Computed values

rVV10 gives orthorhombic InGaTe3 [Cmc21] (uniaxial strain ∥ [100]: +1.5%) a total energy per atom referenced to zero strain of 0.939 meV per atom and a uniaxial stress σ (positive in tension) of 0.601 GPa. In experiments on unstrained Cu2HgSnS4 (I-42m), the band gap is 0.83 eV (powder, UV/Vis/NIR diffuse reflectance). HISS gives Cu2HgSnS4 [I-42m] (-2% uniaxial strain along [110]) a computed direct band gap of 1.439 eV, a total energy per atom referenced to zero strain of 2.260 meV per atom and a uniaxial stress σ (positive in tension) of -1.681 GPa. PET-MAD-S 1.6 (machine-learned potential) predicts that tetragonal Ti4Ru [I4/m] has a K0 of 131 GPa. HSE12 gives trigonal Zr2SnPtS8 [P3m1] a computed energy band gap of 1.57 eV. r2SCAN gives NaCl-type indium monophosphide ([111] axis strained by -2.25%, remaining dimensions unchanged) a mean NN distance of 2.727 Å, a minimum first-shell distance around In of 2.727 Å and a longest In–neighbour distance in the first coordination sphere of 2.727 Å. PET-OMat-S (machine-learned potential) predicts that orthorhombic Mo5RuCuAl [Pmm2] has a K0 of 211 GPa. PET-OMAD-S (machine-learned potential) predicts that rhombohedral Ge9C [R3m] (uniaxial strain ∥ [0001]: -0.8%) (remark: without LO-TO splitting) has a highest optical phonon frequency at Γ of 616 cm-1. PBEsol predicts that BaLaAgS3 [Cmcm] (+1.5% uniaxial strain along [001]) has a computed energy band gap of 1.71 eV.